First-principles data

| formula | symmetry | case | functional | remark | result | experiment |
|---|---|---|---|---|---|---|
| monoclinic ordered W0.5Mo0.5SSe | Cm, no. 8 | - | r²SCAN+rVV10 | - | computed min. direct gap 1.170 eV | W0.5Mo0.5SSe (alloy, P63/mmc): optical gap = 1.74 eV (nanostructure, UV-Vis absorbance) |
| trigonal CdHgZnS3 | P3m1, no. 156 | - | r²SCAN | - | minimum optical phonon frequency ω_min at the Γ point (imaginary modes negative) 27.85 cm^-1 | - |
| tetragonal RbAgCuBr4 | P4_2/mmc, no. 131 | under biaxial strain of -1% in the (100) plane | RPBE | - | mean atomic volume 36.9 Å^3/atom | - |
| cubic CsRbSnBr6 | F-43m, no. 216 | - | PET-OMat-S (machine-learned potential) | without LO-TO splitting | ω_max(Γ) 197 cm^-1 | - |